{"compound": "Hf1 O6 Pb2 Sn1", "space_group": "Amm2, #38", "method": "MACE-MPA-0+D3(BJ) (machine-learned potential)", "remark": "without LO-TO splitting", "highest zone-center phonon [cm⁻¹]": 744}
{"compound": "B20 CoGe", "space_group": "P213, #198", "system": "at 15 GPa", "method": "DFT-LDA", "remark": "without LO-TO splitting", "highest zone-center phonon [cm⁻¹]": 334}
{"compound": "C2 Si1 V1", "space_group": "P3m1, #156", "method": "PET-OMat-S (machine-learned potential)", "remark": "without LO-TO splitting", "highest zone-center phonon [cm⁻¹]": 779}
{"compound": "O3 Sr1 Ti1", "space_group": "R3m, #160", "method": "DFT (PBEsol)", "remark": "without LO-TO splitting", "highest zone-center phonon [cm⁻¹]": 544, "lab value": "O3 Sr1 Ti1 (cubic perovskite, Pm-3m): highest zone-centre phonon = 544 cm⁻¹ (single crystal, 300 K, infrared ellipsometry)"}